Simulation summary

Ag1 Cd1 Na1 O4 Si1 [I-4, No. 82] by DFT-PBEsol => Debye characteristic temperature from elastic data 279.9 K
Co5 Gd2 Ir1 Pt4 [Immm, No. 71] by HISS (remark: doubtful: the cell isn't fully relaxed) => calculated electronic band gap 0.00 eV
Pd1 Se2 [Pbca, No. 61], -1% uniaxial strain along [100] by DFT-PBEsol => lattice parameter along the a axis 6.192 Å, b 6.088 Å, c lattice constant 6.167 Å, theoretical density 7.553 g/cm3, average nearest-neighbour interatomic distance 2.482 Å, shortest Pd nearest-neighbour distance 2.551 Å; vs lab value: Pd1 Se2 (Pbca): a = 5.72, b = 5.8, c = 7.67 Å (diffraction, on the paper's own axes); unstrained Pd1 Se2 (distorted pyrite-type orthorhombic, Pbca): density = 6.77 g/cm³
Ag1 Al4 [R-3m, No. 166] by DFT-HSE06 => electronic density of states near the Fermi level (within about 0.2 eV) 0.291 states/eV per atom
Ag2 O3 [Fdd2, No. 43], -1.5% uniaxial strain along [001] by SevenNet-l3i5+D3(BJ) (machine-learned potential) => strain energy 0.393 meV per atom, uniaxial stress (tension positive) -0.682 GPa
Ca1 Cr1 Mn1 P2 [I-4m2, No. 119], +1.5% biaxial strain in the (100) plane by BLYP => total magnetic moment per atom 0.60 Bohr magnetons per atom
SrAl2S2Se2 [Cccm] by DFT-r2SCAN => volume per atom 25.5 Å³/atom
Ag1 Na1 Se1 [F-43m, No. 216] by B3PW91 => volume per atom 23.5 Å³/atom
TeSe3O8 [Ama2] by rVV10 => volume per atom 15.5 Å³/atom
Ga2Al2AsSb3 [P3m1], +2% biaxial strain in the (11-20) plane, other dimensions held by DFT-PBEsol (remark: without LO-TO splitting) => maximum zone-center phonon frequency (no LO-TO splitting) 310 cm^-1
Ba1 Ni2 O7 Sn2 [I4/mmm, No. 139] by HISS (remark: not the ground state) => volume per atom 12.0 Å³/atom
C2 Cu1 N3 [Cmcm, No. 63], -2% biaxial strain in the (001) plane by B3LYP => calculated electronic band gap 4.09 eV